Crystal & Space group & System & Functional & Remark & Result & measured \\
\hline
α-silicon nitride & No. 159 & -1.5% uniaxial strain along [0001] & DFT-PBEsol & doubtful & hole eff. mass (directional harmonic avg.) 1.305 m0 & - \\
Ta$_{2}$O$_{5}$ (tantalum pentoxide) & No. 59 & -1.5% uniaxial strain along [001] & DFT-PBEsol & - & hole eff. mass (directional harmonic avg.) 2.041 m0; strain energy 7.037 meV per atom; uniaxial stress σ (positive in tension) -10.82 GPa & - \\
Sr$_{2}$HfTiO$_{6}$ & No. 87 & - & DFT (LDA) & - & hole eff. mass (directional harmonic avg.) 1.962 m0 & - \\
Cu$_{2}$InAlSe$_{4}$ & No. 164 & +2.25% uniaxial strain along [11-20], other dimensions held & PBEsol+D3 & - & hole eff. mass (directional harmonic avg.) 0.556 m0; strain energy 2.670 meV per atom; uniaxial stress σ (positive in tension) 1.602 GPa & - \\
cubic LaAlO3 & Pm-3m & +2.4% biaxial strain in the (001) plane & DFT-PBE & doubtful & hole eff. mass (directional harmonic avg.) 0.931 m0 & - \\
PbHgSTe & No. 160 & - & DFT (LDA) & doubtful: the gap is so narrow that the bands may be inverted & hole eff. mass (directional harmonic avg.) 0.283 m0 & - \\
zinc-blende BeS & F-43m & - & DFT-PBEsol & - & hole eff. mass (directional harmonic avg.) 0.452 m0 & - \\
MgCdZn$_{2}$Si$_{2}$O$_{8}$ & No. 5 & -1.5% biaxial strain in the (010) plane & SCAN & doubtful & hole eff. mass (directional harmonic avg.) 3.559 m0 & - \\
SnSi9 & I-4 & - & GFN1-xTB (tight binding) & - & hole eff. mass (directional harmonic avg.) 0.274 m0; VRH shear modulus G 43.44 GPa; Young's modulus (Voigt–Reuss–Hill average) 111.5 GPa; elastic stiffness c11 135.4 GPa; elastic stiffness c12 56.49 GPa & - \\
SnSiC$_{2}$ & No. 186 & - & DFT-PBE & - & hole eff. mass (directional harmonic avg.) 0.478 m0; VRH shear modulus G 114.3 GPa; Young's modulus (Voigt–Reuss–Hill average) 276.4 GPa; elastic stiffness c11 321.4 GPa; elastic stiffness c12 84.98 GPa & - \\
LiLaMo$_{2}$O$_{8}$ & No. 82 & at 8 GPa & DFT-PBEsol & doubtful & hole eff. mass (directional harmonic avg.) 1.862 m0 & - \\
Sn$_{3}$GeSi$_{2}$N$_{8}$ & No. 6 & +3% biaxial strain in the (001) plane & DFT-PBEsol & - & hole eff. mass (directional harmonic avg.) 1.960 m0; strain energy 13.50 meV per atom; average in-plane normal stress (+ tensile, − compressive) 5.347 GPa & - \\
cubic strontium titanate & - & +1% biaxial strain in the (001) plane & DFT (LDA) & doubtful & hole eff. mass (directional harmonic avg.) 1.184 m0 & - \\
B1 rubidium iodide & - & at 1.5 GPa & DFT-r2SCAN & - & hole eff. mass (directional harmonic avg.) 1.030 m0; m.p. 1069 K & RbI (Fm-3m) at ambient pressure: melting point 642 °C (phase diagram study) \\
rhombohedral bismuth ferrite & - & - & DFT-PBE & - & hole eff. mass (directional harmonic avg.) 3.176 m0; largest single-site spin moment (m$_{max}$) 3.701 μ_B & ordered moment 4.11 μB (rhombohedrally distorted perovskite, single crystal, for Fe) \\
KLaHfTiO6 & F-43m & at 12 GPa & DFT-PBEsol & doubtful & hole eff. mass (directional harmonic avg.) 1.229 m0 & - \\